Simulation summary

Pb₂CuO₂Cl₂ in I4/mmm, species: O2 / r2SCAN+rVV10 / decomposition energy per O₂ released: 3.17 eV per molecule / mass loss as O₂ in the first decomposition step: 2.8 %
Cs₂LiFeF₆ in P4/mmm / r2SCAN+U / formation enthalpy: -2.91 eV per atom
MnFeGaO₄ in Imma, transition: Curie / r2SCAN linear response, Monte Carlo / Curie point from linear-response theory: 468 K [experiment: MnFeGaO4 (spinel, Fd-3m): Curie temperature 223 K]
CsFeCr2O8 in P-3 / r2SCAN+U / mean atomic volume: 16.7 Å3/atom
RbCaAs in P6₃/mmc / r2SCAN meta-GGA / theoretical lowest direct bandgap: 0.73 eV
Cs₃Pd₃S₄ in Cmmm / r2SCAN meta-GGA / highest magnetic moment on any atom: 0.16 μ_B / Js: 0.00 T / absolute spin polarisation at the Fermi level: 0.0 % / energetic preference for ferromagnetism over the lowest-lying alternative ordering: -1 meV per magnetic atom
MgFe₃As₂ in P4mm / r2SCAN meta-GGA / formation enthalpy: -0.17 eV per atom
Na₃CuFe₂O₆ in C2/m / r2SCAN+U / theoretical band gap Eg: 0.85 eV
BaAl(BO3)F2 in P63/m / HSE06 hybrid DFT / theoretical band gap Eg: 8.30 eV [experiment: BaAl(BO3)F2 (P-62c): optical gap 7.52 eV (UV absorption edge)]
K₂MnVO₄ in Pc / r2SCAN+U / mean atomic volume: 16.3 Å3/atom
Tl2MnF6 in P-3m1 / r2SCAN+U / mass density: 6.83 g/cm³ / E_compound − E_competing phases: -10 meV per atom
Pb₂MgF₆ in I4/mmm / HSE06 hybrid DFT / E_compound − E_competing phases: 29 meV per atom
CaGa₂N₂ in P6₃/mmc, start: r²SCAN / G0W0@r2SCAN / minimum direct gap from r²SCAN-based G₀W₀: 2.48 eV / r2SCAN-based G0W0 direct–fundamental gap difference: 0.00 eV
CsRbO in Pnma / HSE06 hybrid DFT / theoretical lowest direct bandgap: 3.46 eV
YRu₃B₂ in P6/mmm / DFT (PBE) / bulk modulus K: 224 GPa
IrOF₄ in C222₁ / r2SCAN+rVV10 / highest magnetic moment on any atom: 0.89 μ_B / Js: 0.00 T / energetic preference for ferromagnetism over the lowest-lying alternative ordering: -149.8 meV per magnetic atom
FeGa4N5 in C2 / r2SCAN+rVV10 / mass density: 5.95 g/cm³ / E_compound − E_competing phases: 35 meV per atom / cohesion energy: 4.67 eV per atom
Sr₃BiI₃ in R3̄c / r2SCAN meta-GGA / net spin moment: 0.00 μB/atom
Tc2Al in I4/mmm / r2SCAN meta-GGA / mass density: 8.87 g/cm³ / E_compound − E_competing phases: -112 meV per atom / cohesion energy: 5.83 eV per atom / density of states at the Fermi level: 0.57 per eV per atom [experiment: density 8.895 g/cm³ (X-ray)]
K3As7 in P21/m / r2SCAN+rVV10 / mass density: 3.42 g/cm³ / E_compound − E_competing phases: 43 meV per atom / cohesion energy: 2.82 eV per atom
LuBiTe₃ in P3m1 / r2SCAN+D4 / net spin moment: 0.00 μB/atom
LaNi₂AsN in Cmcm / r2SCAN meta-GGA / mean atomic volume: 14.6 Å3/atom
NdAlO2S in Pmmn / DFT (PBE) / formation enthalpy: -2.60 eV per atom
CsHgI3 in P4/mbm / HSE06 hybrid DFT / theoretical band gap Eg: 0.67 eV
Bi₂Ge₂Te₃Se₂ in P3̄m1 / r2SCAN+D4 / net spin moment: 0.00 μB/atom
BiRhSe in P213 / r2SCAN meta-GGA / formation enthalpy: -0.48 eV per atom
RhPtGa in Pnma / r2SCAN meta-GGA / net spin moment: 0.11 μB/atom
lithium metaborate in Pmc2₁ / HSE06 hybrid DFT / theoretical lowest direct bandgap: 8.46 eV [experiment: LiBO2 (P21/c): optical gap 7.56 eV (vacuum-UV transmission cutoff)]
Sr2SbBr in R-3m / GW (G0W0@r2SCAN) / theoretical band gap Eg: 2.02 eV
BaMnRuH₆ in Cc / r2SCAN meta-GGA / mean atomic volume: 11.5 Å3/atom
KAuS₂ in P4/mbm / DD-r2SCANH with spin-orbit coupling / theoretical band gap Eg: 2.40 eV
Ag₂Te₂S₅ in P1, NSP calculation / DFT (PBE) / mean atomic volume: 28.9 Å3/atom